Computed values

crystal	space group	theory	result	experimental value
ScOI	No. 59	DD-r2SCANH with spin-orbit coupling	smallest vertical gap relative to the band gap Eg, both from DD-r2SCANH 0.03 eV	-
ScMoSi	P-62m	PET-OMAD, Reuss's bound at 300 K (on a structure that the potential relaxed and DFT didn't)	Reuss bulk modulus at 300 K from a machine-learning interatomic potential 137 GPa	-
zinc blende AgI	-	at 0 K, LDA	maximum clamped Pockels coefficient r^S 2.75 pm/V; maximum clamped electro-optic figure of merit n³r 39.7 pm/V; maximum ratio of clamped n³r to the dielectric constant in the field direction 5.46 pm/V	-
NaSnF3	R3c	HSE06 hybrid DFT	calculated direct band gap 5.18 eV	-
La3Pt	Pnma	r2SCAN, from the Fermi surface	average plasma frequency ωp 2.00 eV	-
Ca₂AuPb	No. 123	r2SCAN meta-GGA	r2SCAN square-wire resistivity ρ (w = 8 nm, T = 300 K) 17.8 uOhm cm	-
MgGa₂N₂	No. 194	a calculation of effective masses (r2SCAN on HSE06's structure, without spin-orbit coupling)	smallest principal effective mass of holes 0.18 m0; mh* along the heaviest direction 6.19 m0; splitting between the top two valence bands at the VBM 0.79 eV; minimum energy separation to the next conduction band for states near the CBM 0.67 eV; smallest separation ΔE_min to the next band for near-edge hole states 0.69 eV	-
LaNiSi	No. 109	r2SCAN+rVV10	calculated density 6.18 g/cm³; cohesive energy 5.39 eV atom⁻¹; density of states at the Fermi level 0.80 per eV per atom	-
chalcopyrite CuInTe₂	-	rev-vdW-DF2	calculated electronic band gap 0.00 eV	band gap 0.95 eV (chalcopyrite, 298 K)
Na2SO4	C2	r2SCAN meta-GGA	energy relative to the most stable decomposition products 71 meV per atom	-
Ca₂SbI	No. 166	r2SCAN+rVV10	cell volume per atom 34.2 Å³ per atom	-
half-Heusler ScAuSn	-	r2SCAN meta-GGA	cell volume per atom 22.5 Å³ per atom	volume 22.04 Å³/atom (diffraction)